First-principles data

With GGA-PBEsol, we obtain for Mn₄AlSnC₂(112̄0) (No. 187) (4.4 Å film) (remark: not the ground state) a work function of 4.29 eV.

With vdW-DF3-opt2, we obtain for Zr₄NO(110) (No. 109) (5.4 Å film) a density of states within about 0.2 eV of the Fermi level of 1.345 states/eV per atom.

Calculations on the (100) surface of tetragonal TlS (I4/mcm) (3.8 Å film) with r2SCAN+rVV10 yield an electron affinity of 4.35 eV.

With optB86b-vdW, we obtain for a (10-10) film of MgIr2Sn2 (about 12 Å thick (on the ordered crystal's own axes)) a work function of 4.76 eV.

Calculations on an Oᵢ[0] center in LaMnSbO₆ (No. 149) (27-atom cell) with GGA-PBEsol yield a calculated widest gap near the Fermi level of 1.438 eV and a calculated gap between filled and empty levels of 1.438 eV.

Calculations on the (100) surface of K2ThAu2Te4 (C2/m) (8.1 Å film) with MS-B86bl yield an ionization energy of 4.20 eV.

Calculations on a Pb(W) center (site 2 of 2) in monoclinic WO₃ (No. 14) (1 in 8) with BEEF-vdW (remark: doubtful: it includes the strain energy of another functional's geometry) yield a substitution energy of 9.22 eV.

With DFT-LDA, we obtain for PbSb2O6-type CaSb₂O₆ (No. 162) (remark: doubtful) a hole mass (harmonic mean over directions) of 2.961 m_e.

Calculations on Nb₇Ru (No. 139) with HSE yield a density of states within about 0.2 eV of the Fermi level of 0.700 states/eV per atom.

Calculations on the (110) surface of NbRu3Ge2 (P4/mmm) (6.3 Å film) with rev-vdW-DF2 (remark: doubtful: it includes the strain energy of another functional's geometry) yield a surface energy of 1.68 J/m2.

Calculations on Ag₂Al₆AsP₃Te₄ (No. 42) with PET-OMat-S (machine-learned potential) yield a volume of 26.0 Å³/atom.

Calculations on ZrTa₂Ir₂Ga₂ (No. 166) with OFR2 yield a density of states within about 0.2 eV of the Fermi level of 0.296 states/eV per atom.

With HSE, we obtain for ordered Si₀.₅Ge₀.₅(010) (No. 11) (3.9 Å film, hydrogen-capped) an electron affinity of 2.56 eV.

With HSE, we obtain for a C(B) center in Pd₁₃B₂ (No. 2) (1 in 4) a density of states within about 0.4 eV of the Fermi level of 0.471 states/eV per atom.

Calculations on a S(Si)[0] center in Ba₂SiS₄ (No. 40) (28-atom cell) with DD-PBE0 yield a calculated widest gap near the Fermi level of 2.954 eV and a calculated gap between filled and empty levels of 2.954 eV.

With MACE-MPA-0 (machine-learned potential), we obtain for an Oᵢ[0] center in ordered GeS₀.₂₅Te₀.₇₅ (No. 8) (32-atom cell, from the pure elements) a formation energy of -1.24 eV.

With r²SCAN, we obtain for the (100) surface of LaAgSb2 (P4/nmm) (8.8 Å film) a mean distance to the nearest neighbour of 2.905 Å, a distance between the film's outermost nuclei of 7.306 Å and a shortest distance between two atoms of 2.697 Å.

Calculations on a Ga(Al) center in Zr₂Al₂Si₂C₅ (No. 166) (25% Ga) with SG4 yield a density of states within about 0.4 eV of the Fermi level of 0.137 states/eV per atom.

Calculations on SnGeN2 (Ima2) with evGW0@r2SCAN yield a calculated band gap of 1.31 eV.

Calculations on Ti₂MoMn₃ (No. 123) with HISS yield a density of states within about 0.2 eV of the Fermi level of 0.265 states/eV per atom, a spin polarisation near the Fermi level of -27.91 % and a largest spin moment on one atom of 1.296 μB.

With OFR2, we obtain for CuIr2Al4 (P4/mmm) a calculated band gap of 0.00 eV.

With r²SCAN, we obtain for a Hg(Cu) center in stannite Cu₂ZnSiTe₄ (No. 121) (25% Hg) a lattice constant a of 6.128 Å, a lattice constant c of 11.98 Å, a mean distance from the doped site to its 4 nearest neighbours of 2.809 Å and a change in volume per atom of 5.741 %.

Calculations on TiSnPt2Se8 (C2/m) with rVV10 (remark: doubtful: it relaxed to a cell whose proportions differ from the given one's by over 8%) yield a density of states within about 0.4 eV of the Fermi level of 0.324 states/eV per atom.

With r²SCAN, we obtain for rock-salt NaCl (Fm-3m) (remark: doubtful: the differences between the cells may be largely numerical noise or rounding) a volume of 22.1 Å³/atom. When it is measured, the volume is 22.42 Å³/atom (295 K, diffraction).

Calculations on ordered CdS₀.₅Te₀.₅(112̄0) (No. 160) (6.5 Å film) with r²SCAN yield a surface energy of 0.31 J/m2.

Calculations on O substituting for S in Ti5As2S (Pbam) (1 in 4) with GGA-PBEsol yield a substitution energy of -1.92 eV.

Calculations on the (10-10) surface of Ba2TiMnSe6 (P-3m1) (6.0 Å film) with GGA-PBEsol (remark: not the ground state) yield a work function of 3.98 eV.

Calculations on ScZrZn₂(110) (No. 123) (4.6 Å film) with r2SCAN+SOC yield a surface energy of 1.63 J/m2.

Calculations on the (100) surface of Mo3IrPt2 (P2/m) (9.7 Å film) with v2-sregTM yield a work function of 5.11 eV.

Calculations on RbNbI₄Cl₂ (No. 2) with PET-OMAD-S (machine-learned potential) yield a formation energy of -1.07 eV/atom.

With HSE06+D3, we obtain for SnGeSSe₃ (No. 11) a volume of 24.3 Å³/atom.

Calculations on SrYGa₄ (No. 119) with r²SCAN yield a density of states within about 0.4 eV of the Fermi level of 0.512 states/eV per atom.